With r2SCAN+rVV10, we obtain for AlCuO₆Sn₂ (space group No. 7) a calculated E_gap of 0.00 eV.
Calculations on a (311)-oriented surface of MgNi₂Ti (space group No. 225) (non-spin-polarized) with DFT (r2SCAN) yield a vacuum work function of 3.53 eV.
With DFT (r2SCAN), we obtain for a (101)-oriented surface of AlLiSe₄Ti (space group No. 82) (remark: may be polar) a surface energy γ of 0.44 J m-2.
Calculations on CCo (space group No. 166) with r2SCAN+rVV10 (remark: the magnetic order is undecided) yield a highest magnetic moment on any atom of 1.94 Bohr magnetons, a saturation magnetization of 1.00 T, an absolute spin polarisation at the Fermi level of 39 % and an energetic preference for ferromagnetism over the lowest-lying alternative ordering of 0.0 meV per magnetic atom.
With r2SCAN+rVV10, we obtain for AuNbSe4 (space group C2/m) a ρ_calc of 7.71 g/cc, a formation energy ΔE_cp relative to the most competing phases of 123 meV atom⁻¹, a cohesive energy per atom of 4.01 eV atom⁻¹ and a density of states at the Fermi level of 0.54 per eV per atom.
With r2SCAN+rVV10, we obtain for alpha-B₂BaO₄ a formation energy per atom of -2.92 eV atom⁻¹.
With r2SCAN+rVV10, we obtain for full-Heusler Ba₂HgSn a mean atomic volume of 36.7 Å3/atom.
With DFT (r2SCAN), we obtain for Ge₃In₅ (space group No. 139) a magnetic moment of 0.00 Bohr magnetons per atom.
Calculations on ReSc₂ (space group No. 63) with DFT (r2SCAN) (remark: the magnetic order is undecided) yield a highest magnetic moment on any atom of 0.17 Bohr magnetons, a saturation magnetization of 0.00 T, an absolute spin polarisation at the Fermi level of 0.00 % and an energetic preference for ferromagnetism over the lowest-lying alternative ordering of -1 meV per magnetic atom.
With r2SCAN+rVV10, we obtain for AlLiMg₂Te₄ (space group No. 121) an incompressibility of 35 GPa.
Calculations on HfO₄W (space group No. 113) with DFT (r2SCAN) yield a mean atomic volume of 11.9 Å3/atom.
With DFT (r2SCAN), we obtain for Be₂MgN₂ (space group No. 115) a mean atomic volume of 8.6 Å3/atom. As measured, Be2MgN2 (P-3m1) has a volume of 7.70 Å³/atom (diffraction).
With hybrid DFT (HSE06), we obtain for CrF₃O₄Ta (space group No. 9) a calculated E_gap of 4.01 eV.
Calculations on NiS (space group No. 194) with DFT (r2SCAN) yield a mean atomic volume of 14.0 Å3/atom. In the lab, NiS (R3m) shows a volume of 13.96 Å³/atom (diffraction).
Calculations on F₃InTa (space group No. 1) with DFT (r2SCAN) yield a mean atomic volume of 18.5 Å3/atom.
Calculations on baddeleyite-type NOTa with r2SCANh yield a mean atomic volume of 10.6 Å3/atom. Experimentally, it has a volume of 10.76 Å³/atom (diffraction).
Calculations on Al₂O₃ (space group No. 9) with DFT (r2SCAN) yield a mean atomic volume of 12.6 Å3/atom. In the lab, Al2O3 (R-3c) shows a volume of 8.47 Å³/atom (300 K, diffraction).
Calculations on Fe₃Nb₅ (space group No. 229) with DFT-PBEsol yield an incompressibility of 210 GPa.
With DFT (r2SCAN), we obtain for Fe₁₄Ta₉W₃ (space group No. 160) a ρ_calc of 13.48 g/cc, a formation energy ΔE_cp relative to the most competing phases of 25 meV atom⁻¹, a cohesive energy per atom of 6.25 eV atom⁻¹ and a density of states at the Fermi level of 0.74 per eV per atom.
With r2SCAN+rVV10, we obtain for Cr2RuS5 (space group C2/c) a highest magnetic moment on any atom of 2.48 Bohr magnetons, a saturation magnetization of 0.00 T and an energetic preference for ferromagnetism over the lowest-lying alternative ordering of -62 meV per magnetic atom.
Calculations on InTi₂ (space group No. 194) with DFT-PBEsol yield a calculated E_gap of 0.00 eV.
Calculations on Fe₂GaMnO₁₂Y₄ (space group No. 14) with hybrid DFT (HSE06) yield a calculated E_gap of 2.68 eV.
With r2SCAN+rVV10, we obtain for Rh2WO7 (space group P21/c) (remark: the magnetic order is undecided) a magnetic moment of 0.19 Bohr magnetons per atom.
Calculations on Ba2MnF7 (space group C2/c) with r2SCAN+U yield a ρ_calc of 4.77 g/cc and a formation energy ΔE_cp relative to the most competing phases of 6 meV atom⁻¹.
With HSEsol, we obtain for CsHgF2 (space group P-4m2) a magnetic moment of 0.00 Bohr magnetons per atom.
With DFT (r2SCAN), we obtain for a (100)-oriented surface of AuCsI₄O₁₂ (space group No. 2) a surface energy γ of 0.22 J m-2.
Calculations on a (101̄0)-oriented surface of CCr₂Ge MAX phase with DFT (r2SCAN) yield a surface energy γ of 1.60 J m-2.
With r2SCAN+U, we obtain for AlO₅RuV (space group No. 129) a calculated direct gap E_g^dir of 1.14 eV.
With DFT (r2SCAN), we obtain for Cu5RuO4 (space group P-1) a magnetic moment of 0.00 Bohr magnetons per atom.
With r2SCAN+rVV10, we obtain for MoO₃Sn (space group No. 14) a ρ_calc of 6.14 g/cc, a formation energy ΔE_cp relative to the most competing phases of 28 meV atom⁻¹, a cohesive energy per atom of 5.45 eV atom⁻¹ and a density of states at the Fermi level of 0.08 per eV per atom.
Calculations on CrHfNSe2 (space group P21/m) with r2SCAN+rVV10 yield a highest magnetic moment on any atom of 2.84 Bohr magnetons, a saturation magnetization of 0.00 T and an energetic preference for ferromagnetism over the lowest-lying alternative ordering of -2 meV per magnetic atom.
Calculations on GeN₃PSr (space group No. 40) with DFT (r2SCAN) yield a magnetic moment of 0.00 Bohr magnetons per atom.